First-principles data

Task: estimate the DFT-PBEsol result for tetragonal Pt₅Mg [P4/mmm].
Answer: incompressibility 226 GPa

Task: estimate the DFT-r2SCAN result for ThCr2Si2-type LaCo₂P₂ [I4/mmm] (at 4 GPa).
Answer: dilatation ΔV/V -3.126 %

Task: estimate the DFT-PBEsol result for Be2Zn3CdSe3STe2 [P1].
Answer: static k value 10.4

Task: estimate the DFT-r2SCAN result for Ti3In2 [R-3m] (remark: doubtful).
Answer: lowest zone-centre optic mode frequency (negative when imaginary) 118.3 1/cm

Task: estimate the Stillinger-Weber (force field) result for trigonal Cd₂HgZn₃Te₆ [P3m1].
Answer: G_VRH 19.31 GPa, Hill Young's modulus EH 51.12 GPa, elastic tensor component C11 81.37 GPa, elastic tensor component C12 37.65 GPa, elastic tensor component C13 31.54 GPa and elastic tensor component C33 72.64 GPa

Task: estimate the DFT-r2SCAN result for tetragonal AgCdSeF [P4/nmm] (keeping the AgPbSeF lattice).
Answer: average DOS within approximately ±0.2 eV of the Fermi level 0.152 states/eV per atom

Q: What does r2SCAN+rVV10 give for rhombohedral Ga₂Al₂BAs₅ [R3m]?
A: The atomic volume is 20.9 Å3/atom.

Task: estimate the rev-vdW-DF2 result for 2H-SnS₂ [P3̄m1].
Answer: lowest zone-centre optic mode frequency (negative when imaginary) 196.4 1/cm, lattice thermal conductivity at room temperature, averaged over x, y and z 9.421 W m⁻¹ K⁻¹, in-plane (⊥ c) lattice thermal conductivity at room temperature 12.98 W m⁻¹ K⁻¹, κL along the c axis at room temperature 2.306 W m⁻¹ K⁻¹ and mean phonon thermal conductivity κph at room temperature, excluding phonon-isotope scattering 9.604 W m⁻¹ K⁻¹
Experiment gives SnS2 (P-3m1) a thermal conductivity of 3.45 W/(m K) (nanostructure, 16 nm, in the basal plane, 295 K, microfabricated thermoelectric measurement platform).

Q: What does DFT-HSE06 give for triclinic KNaI₂Cl₄ [P1̄]?
A: The calculated band-gap energy is 3.02 eV.

Task: estimate the rVV10 result for monoclinic HfZrS₂Se₂ [C2/m].
Answer: lowest zone-centre optic mode frequency (negative when imaginary) 52.73 1/cm

Task: estimate the DFT-r2SCAN result for Fe2BiSbO8 [Immm] (+1.6% uniaxial strain along [100]).
Answer: magnetic moment per atom 0.00 μB/atom

Task: estimate the N12 result for CdIn2S4 [P-42m].
Answer: formation energy from the elements -0.51 eV atom⁻¹

Q: What does MACE-MPA-0 (machine-learned potential) give for monoclinic In₂Ti₂O₇ [C2/m] (under biaxial strain of -3% in the (001) plane, other dimensions fixed)?
A: The E(ε) − E(0) is 25.08 meV/atom and the avg. in-plane stress (+ = tension) is -10.02 GPa.

Task: estimate the DFT-PBEsol result for KTlGeCl6 [F-43m].
Answer: lowest zone-centre optic mode frequency (negative when imaginary) 17.80 1/cm

Task: estimate the GAM result for tetragonal Cs₂SnCl₃Br [I4mm] (remark: doubtful).
Answer: average high-frequency dielectric constant 3.285 and static refractive index n(0) averaged over directions 1.813

Task: estimate the SCAN result for trigonal Ga₂NAs [P3m1] (biaxially strained by -0.5% in the (0001) plane).
Answer: atomic volume 16.5 Å3/atom

Task: estimate the DFT-r2SCAN result for rhombohedral MgY₂HfO₆ [R3̄].
Answer: harmonic mean of the directional hole effective masses 1.300 m_0

Q: What does SevenNet-0 (machine-learned potential) give for Ca2AuCuP2 [P-6m2]?
A: The G_VRH is 22.78 GPa, the Hill Young's modulus EH is 62.16 GPa, the elastic tensor component C11 is 137.3 GPa, the elastic tensor component C12 is 96.13 GPa, the elastic tensor component C13 is 43.82 GPa and the elastic tensor component C33 is 88.65 GPa.

Task: estimate the DFT-r2SCAN result for trigonal In₄Al₂PN₅ [P3m1].
Answer: ρ_calc 5.599 g/cm³, mean NN distance 2.088 Å, lattice parameter a 3.457 Å, unit-cell parameter c 17.60 Å and average distance from the N site to its 4 nearest neighbors 2.106 Å

Task: estimate the DFT-r2SCAN result for Gd2Ir3Ga [R-3m].
Answer: average DOS within approximately ±0.4 eV of the Fermi level 0.568 states/eV per atom, spin polarization near the Fermi level 7.76 % and largest local magnetic moment (spin contribution) 7.132 μB

Q: What does DFT-PBEsol give for Na2PbBr4 [Cmmm]?
A: The lowest zone-centre optic mode frequency (negative when imaginary) is 35.66 1/cm, the average high-frequency dielectric constant is 3.625 and the static refractive index n(0) averaged over directions is 1.904.

Task: estimate the DFT-HSE06 result for cubic Sr₃GeO₅ [P4̄3m].
Answer: calculated band-gap energy 3.86 eV

Q: What does PET-OMat-S (machine-learned potential) give for cubic LiNiH₃ [Pm3̄m]?
A: The lowest zone-centre optic mode frequency (negative when imaginary) is 259.5 1/cm.

Q: What does DFT-PBEsol give for trigonal CdZn₃SSe₃ [P3m1]?
A: The lowest zone-centre optic mode frequency (negative when imaginary) is 33.07 1/cm.